Calculated properties

Calculations on a neutral Cd vacancy in cubic perovskite CsCdF3 (Pm-3m) (40-atom cell) with DFT-PBE yield a mean outward shift of the defect site's first shell of neighbours of 0.200 Å and a largest shift of a host atom of 0.200 Å.
With DFT (LDA), we obtain for Cd substituting for Al (site 2 of 2) in InGa3Al2N6 (P3m1) (1 in 6) (remark: doubtful) a net spin moment of the cell of 0.423 μB and a largest spin moment on one atom of 0.048 μB.
With r2SCAN+rVV10, we obtain for a two-dimensional (2D) nanosheet of GST124 (R3m, #160) (layer count 2) (remark: doubtful) an ionization energy of 4.2 eV.
Calculations on the (100) surface of WSnO4 (Cmmm) (6.8 Å film) with RPBE yield a work function of 4.8 eV.
Calculations on a two-dimensional (2D) nanosheet of I6InTl5 with DFT-r2SCAN (remark: doubtful) yield an electron affinity of 2.4 eV.
Calculations on a two-dimensional (2D) nanosheet of NbSeTe (P63mc, #186) (number of layers: 1) with PBE+D3(BJ) yield a cleavage energy of 0.6 J/m2.
With DFT-PBEsol, we obtain for a neutral O interstitial in SrZrNi4P4 (C2/m) (30-atom cell) a density of states within about 0.4 eV of the Fermi level of 0.358 states/eV per atom.
Calculations on a (001)-oriented orthorhombic tantalum(V) nitride surface (10.3 Å thin film) with PW91 yield an ionization energy of 4.7 eV. Measurements on Ta3N5 (orthorhombic, Cmcm) find an ionisation energy of 6.2 eV (nanostructure, UPS).
With SCAN, we obtain for corundum-type In2O3 (R-3c) (remark: doubtful: it includes the strain energy of another functional's geometry) a formation energy of -1.8 eV/atom. Measurements on In2O3 (R-3c) find a formation enthalpy of -925.92 kJ/mol, or -1.9193 eV/atom (α, 298 K).
Calculations on Ta replacing Nb (Ta_Nb) (site 2 of 3) in Al2C2HfNb3 (P3m1, #156) (on 1 of 12 sublattice sites) with DFT-PBE yield a substitution energy of 0.0 eV.
With DFT (LDA), we obtain for Cd substituting for Ga in GaAlAsBi (R3m) (1 in 7) a substitution energy of 0.6 eV.
Calculations on a (100)-oriented AsGa3Sb2 surface (I-4m2, #119) (6.3 Å thin film) with SCAN yield a work function of 4.7 eV.
Calculations on Zn substituting for In in InAlSb2 (P3m1) (25% Zn) with DFT-r2SCAN yield a lattice constant a of 4.415 Å, a lattice constant c of 7.400 Å, a mean distance from the doped site to its 4 nearest neighbours of 2.641 Å and a change in volume per atom of -3.250 %.
With r2SCAN+rVV10, we obtain for neutral C on the Ge site (C_Ge) in C6Ge2Pb3Si (P31m, #157) (36 atoms per supercell, pure elements as reference) (remark: doubtful: it includes the strain energy of another functional's geometry) a formation energy of 5.1 eV.
Calculations on ordered Hg0.5Cd0.5Te (I-42d, #122) with DFT (LDA) yield a formation energy of -0.2 eV/atom.
With MACE-MPA-0 (machine-learned potential), we obtain for a neutral Ga-on-P antisite in zinc-blende GaP (F-43m) (32-atom cell, Ga-rich) a formation energy of 0.6 eV.
With r2SCAN+D3(BJ)-ATM, we obtain for a two-dimensional (2D) nanosheet of BrCl6IN8Zr8 a mean electron effective mass of 0.36 m_e.
Calculations on Mo substituting for Ta in Li2TaNbO6 (R-3) (1 in 4) with vdW-DF-C09 (remark: doubtful: it includes the strain energy of another functional's geometry) yield a substitution energy of 3.7 eV.
With DFT-PBEsol, we obtain for ordered Na0.5Li0.5Cl (P4/mmm, #123) (remark: doubtful) a highest zone-centre vibration of the computed cell of 248.8 cm⁻¹.
Calculations on a two-dimensional (2D) nanosheet of indium monoselenide (R3m, #160) (layer count 2) with r2SCAN+rVV10 yield an electron affinity of 4.5 eV. In experiments on InSe (layered, R3m), the electron affinity is 4.45 eV (few layers).
With RPBE, we obtain for a (0001)-oriented niobium carbide surface (P63/mmc, #194) (6.7 Å thin film) a work function of 3.4 eV. When NbC (Fm-3m) is measured, the work function is 3.8 eV.
With DFT-PBE, we obtain for a (110)-oriented zincblende aluminum phosphide surface (11.7 Å thin film) a mean distance to the nearest neighbour of 2.357 Å, a distance between the film's outermost nuclei of 10.10 Å and a shortest distance between two atoms of 2.332 Å.
With DFT (LDA), we obtain for a (110)-oriented FeGa2Pt surface (P4/mmm, #123) (6.3 Å thin film) (remark: doubtful) a calculated band gap of 0.0 eV.
Calculations on a (001)-oriented ordered Sn0.5Ge0.25Si0.25 surface (C2/m, #12) (H-passivated thin film, t = 7.5 Å) with DFT-PBE yield a surface energy relative to the bulk and H2 molecules of 0.684 J/m².
With MACE-MPA-0 (machine-learned potential), we obtain for Hf2SnSiO8 (P-1) a volume of 10 Å³/atom.
With revPBE, we obtain for a (001) slab of Au2Pd (ca. 12 Å thick, outermost gold exchanged for silver) a density of states within about 0.2 eV of the Fermi level of 0.400 states/eV per atom.
With DFT (LDA), we obtain for NbWSi4 (C2/m) a calculated band gap of 0.0 eV.
With DFT-PBE, we obtain for a neutral F-site vacancy (V_F) in CaClF (P63/mmc, #194) (24-site supercell) a mean outward shift of the defect site's first shell of neighbours of 0.003 Å and a largest shift of a host atom of 0.062 Å.
With PET-OMat-S (machine-learned potential), we obtain for ordered In0.25Al0.625Ga0.125 (Fmmm, #69) a formation energy of 0.1 eV/atom.
Calculations on neutral Mn on the Co site (Mn_Co) in CoMnTi2 (Fm-3m, #225) (32-site supercell) with r2SCAN+rVV10 yield a density of states within about 0.4 eV of the Fermi level of 0.396 states/eV per atom.
With DFT (LDA), we obtain for ordered Hf0.5Ti0.5Ge (Amm2, #38) a density of states within about 0.2 eV of the Fermi level of 0.458 states/eV per atom and a mean Fermi velocity of 4.091 10⁵ m/s.
With DFT (LDA), we obtain for a (100)-oriented ordered Sn0.5Si0.5O2 surface (P-421m, #113) (8.9 Å thin film) (remark: doubtful: it includes the strain energy of another functional's geometry) a surface energy of 1.4 J/m2.